Calculated properties

formula	symmetry	system	lab value	theory	remark	result
intermetallic TiAg<sub>2</sub>Au	Fmmm	-	-	BEEF-vdW	doubtful: the cell and its end members may not have kept one structure	energy of mixing from TiAu3 and TiAg3 in the I4/mmm structure -14.09 meV/atom
titanium hafnium tantalum germanide TiHfTaGe<sub>6</sub>	P2	-	-	LDA	doubtful: it includes the strain energy of another functional's geometry	energy of mixing from TiTa2Ge6 and TiHf2Ge6 in the C222 structure -6.222 meV/atom
Hf3ZrSe8	P-3m1	-	-	r2SCAN+rVV10	-	computed band gap 0.67 eV
AuLaOS	Cmme	-	-	MS0	-	volume 19.3 Å³ per atom
CdLi<sub>2</sub>Se<sub>3</sub>SnTe	Cm	-	-	PBEsol	-	bulk modulus 32 GPa
Ba2SrAs2	P-3m1	-1.5% biaxial strain in the (0001) plane	-	HSE06	-	lattice constant a 5.371 Å; lattice constant c 7.246 Å; density 4.697 g/cm³; mean distance to the nearest neighbour 3.242 Å; shortest distance from As to its first shell of neighbours 3.191 Å; longest distance from As to its first shell of neighbours 3.746 Å
CuAgB2S2Se2	C2	-0.8% biaxial strain in the (010) plane	-	HISS	-	computed smallest direct gap 3.290 eV
strontium iron oxide Sr<sub>3</sub>Fe<sub>2</sub>O<sub>5</sub>	Immm	under 4 GPa pressure	Sr3Fe2O5 (Immm): ordered moment 2.76 μB (for Fe, at 1.4 K, by neutron diffraction, on a powder)	LDA+U	-	density of states within about 0.2 eV of the Fermi level 0.090 states/eV per atom; spin polarisation near the Fermi level 56.80 %; largest spin moment on one atom 3.659 μB
palladium zinc gallium phosphide Pd<sub>4</sub>ZnGaP	P4/mmm	-	-	PBEsol	doubtful	density of states within about 0.2 eV of the Fermi level 0.548 states/eV per atom
intermetallic Ti<sub>2</sub>WNi	Fm-3m	+1.5% uniaxial deformation along [001]	-	PBEsol	-	lowest optical phonon at the zone centre (negative if imaginary) 182.6 cm⁻¹
gamma-copper(I) iodide	F-43m	under 2 GPa pressure	CuI (F-43m) at ambient pressure: highest zone-centre phonon 133 cm⁻¹ (single crystal, 80 K, Raman)	PBEsol	without LO-TO splitting	top optical phonon 162 cm⁻¹
ordered CdS<sub>0.75</sub>Se<sub>0.25</sub>	I4/mmm	+1% uniaxial deformation along [100]	-	MACE-MPA-0 (machine-learned potential)	-	volume 21.7 Å³ per atom